## monoclinic Cs2FeGaS4 [C2]
HSE06 results
computed Eg^dir: 2.96 eV

## LaFe4P2 [P42/mnm]
r²SCAN results
volume per atom: 14.9 A^3/atom

## paraelectric SbSI
r2SCAN+rVV10 results
ρ: 5.17 g/cm^3
decomposition energy (negative if stable): -39 meV atom⁻¹
atomisation energy per atom: 2.82 eV atom⁻¹
lab value: density 5.33 g/cm³ (308 K, X-ray)

## tetragonal RbTlCrF4 [I-4m2]
r2SCAN+U results
maximum atomic magnetic moment μ_max: 2.83 Bohr magnetons
magnetization: 0.00 T

## tetragonal YFe2Ge2 [I4/mmm]
r²SCAN results
elastic shear modulus: 58 GPa
E: 148 GPa

## monoclinic Na2CrMoS4 [P2/c]
r²SCAN results
E_form: -1.14 eV atom⁻¹

## tetragonal LuCo5Pt4 [I4/mmm], u: 6.6, double counting: fixed, kelvin: 600
PBEsol+DMFT at 600 K with U = 6.6 eV and a fixed double counting results
magnetic-ion share of the DMFT DOS at the gap edge where that share is smaller (0 if gapless or if a wide band sets the gap): 0.0 %

## orthorhombic BaSiO3 [P212121], start: r²SCAN
G₀W₀@r2SCAN results
minimum direct G0W0 band gap (r2SCAN starting point): 7.60 eV
Eg,dir − Eg (G0W0 on r2SCAN): 0.10 eV

## trigonal Gd2OBr2 [P-3m1]
r2SCAN+rVV10 results
E_form: -2.35 eV atom⁻¹

## orthorhombic YScAl3 [Pmmn]
r²SCAN results
volume per atom: 21.7 A^3/atom

## cubic Cs2Co2O5 [P-43m]
r2SCAN+U results
magnetization M: 0.00 Bohr magnetons per atom

## CsTaF6 [R-3]
r²SCAN results
volume per atom: 18.1 A^3/atom

## hexagonal YHTe [P-6m2]
GW (G₀W₀@r2SCAN) results
computed band gap: 2.58 eV

## trigonal LiYZnO3 [P3m1]
HSE06 results
volume per atom: 12.8 A^3/atom

## delafossite-type CuTaN2
r2SCAN+D4 results
E_form: -0.74 eV atom⁻¹

## hexagonal SrHgSn [P63/mmc]
r2SCAN+rVV10 results
computed band gap: 0.00 eV

## trigonal Ba2IrTaSe6 [P-3m1]
r2SCAN+rVV10 results
volume per atom: 25.9 A^3/atom

## trigonal La2BiH3 [P-3m1]
r2SCANh results
computed band gap: 1.35 eV

## monoclinic LuO(OH) [P21/m]
r2SCAN+D4 results
ρ: 8.42 g/cm^3
decomposition energy (negative if stable): -24 meV atom⁻¹

## CsKCoF6 [F-43m]
HSE06 results
computed Eg^dir: 3.87 eV

## orthorhombic BaNbO2N [Pmc21]
r²SCAN results
magnetization M: 0.00 Bohr magnetons per atom

## tetragonal CsPdSb [P4/nmm]
GGA-PBE results
ρ: 4.54 g/cm^3
decomposition energy (negative if stable): 38 meV atom⁻¹
atomisation energy per atom: 2.80 eV atom⁻¹
density of states at the Fermi energy: 1.00 per eV per atom

## monoclinic MgS2O7 [C2]
GGA-PBE results
E_form: -1.60 eV atom⁻¹

## HfTa3Ge [P4/nmm]
GGA-PBE results
E_form: -0.27 eV atom⁻¹

## hexagonal ZrI3 [P-62m]
HSE06 results
computed band gap: 1.14 eV

## tetragonal BHF2 [P41212]
r2SCAN+D4 results
ρ: 1.65 g/cm^3
decomposition energy (negative if stable): 51 meV atom⁻¹

## thortveitite-type Mn2As2O7
r2SCAN+U results
ρ: 4.41 g/cm^3
decomposition energy (negative if stable): -14 meV atom⁻¹

## hexagonal CoO, double counting: following, kelvin: 600
PBEsol+DMFT at 600 K, paramagnetic results
DMFT band gap in the paramagnetic phase: 2.5 eV
largest dynamically screened local magnetic moment along a single axis in the paramagnetic phase (DMFT): 2.9 Bohr magnetons
largest unscreened (instantaneous) local moment along one axis within DMFT: 2.88 Bohr magnetons

## cubic La3In [Pm-3n]
a learned potential, on a structure that the potential relaxed and DFT didn't results
volume after relaxation with a machine-learning interatomic potential instead of DFT: 32.95 A^3/atom
MLIP formation energy (MLIP-relaxed structure, no DFT relaxation): -0.265 eV atom⁻¹
MLIP energy above competing phases (MLIP-relaxed structure, no DFT relaxation): 75 meV atom⁻¹
lab value: La3In (Pm-3m): volume 32.88 Å³/atom (diffraction)

## chalcopyrite LiInTe2
r²SCAN results
volume per atom: 33.4 A^3/atom

## triclinic Tl3Fe5O9 [P-1]
r²SCAN results
ρ: 7.62 g/cm^3
atomisation energy per atom: 4.63 eV atom⁻¹

## orthorhombic LiBO2 [Pnma]
HSE06 results
computed band gap: 7.36 eV
lab value: LiBO2 (P21/c): optical gap 7.56 eV (vacuum-UV transmission cutoff)